formula; space group; case; functional; volume per atom [Å3/atom]; experiment
tetragonal BCFeSc; P4mm; -; PBEsol; 10.6; -
monoclinic Hf3N6TaTi2; C2/m; -1.5% biaxial strain in the (001) plane; PBEsol; 10.4; -
hexagonal Cr2SbTe; P-6m2; -; PET-OMat-S (machine-learned potential); 21.8; -
simple cubic Ge; -; -; optB88-vdW; 20.9; Ge (Fd-3m): volume 22.64 Å³/atom (298 K, diffraction)
orthorhombic IrNb2O8Ru; Cmmm; -1.5% uniaxial strain along [010]; SevenNet-0 (machine-learned potential); 11.5; -
orthorhombic ordered CaZr0.5Ti0.5O3; Pmm2; -; SevenNet-l3i5 (machine-learned potential); 14.0; -
monoclinic As2Se3; C2/m; -1% biaxial strain in the (100) plane; PBE+D3(BJ); 22.6; unstrained As2Se3 (C2/m): volume 23.13 Å³/atom (diffraction)
orthorhombic Ba2O3Pd; Immm; -1.5% biaxial strain in the (001) plane; MACE-MPA-0 (machine-learned potential); 17.8; unstrained Ba2O3Pd (Immm): volume 17.39 Å³/atom (diffraction)